Compound, Space group, Case, Method, Remark, Result, observed
Ge2N2O, Cc, +1% uniaxial strain along [010], WC, -, m_h* (harmonic average over directions) 1.944 mₑ, -
zirconium nitride, "P63/mmc, no. 194", at the lattice parameters of NbN, WC, -, density of states within about 0.2 eV of the Fermi energy 0.331 states/eV per atom; mean magnitude of the group velocity on the Fermi surface 6.224 10⁵ m/s, -
LuNi5, "P6/mmm, no. 191", "biaxial ε_∥ = +1.2%, (11-20) plane", DFT (PBEsol), -, density of states within about 0.2 eV of the Fermi energy 1.049 states/eV per atom; degree of spin polarisation around E_F -22.55 %; largest on-site spin moment 0.332 Bohr magnetons; total energy per atom referenced to zero strain 3.499 meV per atom; average in-plane stress (σ_xx + σ_yy)/2 (tensile > 0) 3.689 GPa, -
TaO2, Pbca, -, DFT (PBE), -, formation energy per atom -2.49 eV per atom, -
ReO3-type tungsten trioxide, -, "ε_biax = -3% in the (110) plane, all other strains zero", PET-OMAD-S (machine-learned potential), without LO-TO splitting, highest phonon wavenumber at q = 0 (without LO–TO splitting) 736 cm^-1, -
germanium-IV, -, at p = 3 GPa, DFT (PBEsol), -, unit-cell parameter a 6.853 angstrom; theoretical density 5.995 g/cc; mean distance to the closest neighbouring atom 2.445 angstrom; minimum distance from Ge to its nearest neighbors 2.445 angstrom; maximum distance from Ge to its first-shell neighbors 2.460 angstrom; dilatation ΔV/V -4.091 %, "Ge (Ia-3) at ambient pressure: a = 6.932 Å; Ge (δ, cubic, Ia-3): density 5846 kg/m³ (metastable, decompressed from high pressure)"
ZnNi3O4, "R-3m, no. 166", "biaxial ε_∥ = +1%, (0001) plane", DFT (PBEsol), -, mean atomic volume 9.1 Å3/atom, -
BaHgGeSe4, Ama2, +3.6% shear strain between [001] and [010], PET-MAD-S 1.6 (machine-learned potential), -, total energy per atom referenced to zero strain 2.649 meV per atom; tangential stress 0.728 GPa, -
TaNb3O8, "Pmmm, no. 47", -, revTPSS, -, theoretical band gap E_g 0.00 eV, -
In2S2Te, "I4/mmm, no. 139", -, PET-MAD-S 1.6 (machine-learned potential), -, formation energy per atom -0.18 eV per atom, -
Mg5In, "P-62m, no. 189", "ε_[0001] = +1.5%, uniaxial", DFT (PBE), -, density of states within about 0.2 eV of the Fermi energy 0.470 states/eV per atom; total energy per atom referenced to zero strain 0.756 meV per atom; uniaxial stress (tension positive) 0.545 GPa, -
lithium thiogallate, "R-3m, no. 166", -, DFT (PBEsol), -, "elastic tensor component C33 96.26 GPa; elastic tensor component C44 33.53 GPa; isotropic Poisson ratio (VRH) 0.220; speed of sound (longitudinal, polycrystalline) 5.729 km s⁻¹; shear sound speed (polycrystalline) 3.431 km s⁻¹; Debye characteristic temperature from elastic data 447.4 K", -
magnesium zirconate, "Cm, no. 8", -, rigid-ion Morse (force field), -, mean atomic volume 12.2 Å3/atom, -
zirconium disulfide, -, "2D sheet, biaxially strained in plane by -0.75%", DFT (PBEsol), -, electron affinity 5.37 eV, -
Ge3Si3N8, Pm, -1.5% biaxial strain in the (001) plane, HSE06@PBE, -, theoretical smallest direct gap 5.074 eV, -
Cs2Pb2Cl5Br, Cmmm, -, DFT-LDA, -, m_h* (harmonic average over directions) 0.193 mₑ, -